First-principles data

With r²SCAN, we obtain for NaAgPdCl₆ (space group P312, trigonal) a formation energy of -0.9 eV per atom. With r²SCAN, we obtain for K₂Nb₂Si₃O₁₂ (space group P6̄, hexagonal) a low-frequency dielectric constant of 9. With r²SCAN, we obtain for ZrTiO4 (space group Pnc2) (remark: without LO-TO splitting) a top zone-centre optical mode of 797 cm-1. Experiment gives ZrTiO4 (zirconium titanate, Zr/Ti disordered, Pbcn) a highest zone-centre phonon of 790 cm⁻¹ (powder, Raman spectroscopy). With r²SCAN, we obtain for SrAgSn (space group P6₃/mmc, hexagonal) a formation energy of -0.5 eV per atom. With r²SCAN+D4, we obtain for mercurous sulfate (space group Pmma, orthorhombic) a closest approach in energy of the top valence band to the next lower band around the VBM of 0.71 eV, an effective hole mass mh* along the direction of smallest mass of 0.28 m0, a hole effective mass in the heaviest direction of 1.18 m0, an energy separation to the next band at the valence band maximum of 0.84 eV and a mean in-plane effective mass of holes mh* of 0.41 m0. Calculations on Ba4Cd2SbAs3 (space group Cm) with HSE yield a calculated direct band gap of 1.08 eV. Calculations on CaPt₂Al₂ (space group I4/mmm, tetragonal) with r²SCAN, from the optical spectrum yield a free-carrier plasma frequency ωp of 6.04 eV. Calculations on dihafnium silicide (space group I4/mcm, tetragonal) with r²SCAN yield a solar-weighted absorptance of a planar surface of 47 %, a plasmonic quality factor −ε1/ε2 at 800 nm of 0.00, a spectral reflectance at 800 nm of 55 % and a luminous transmittance in daylight (10 nm film) of 26 %.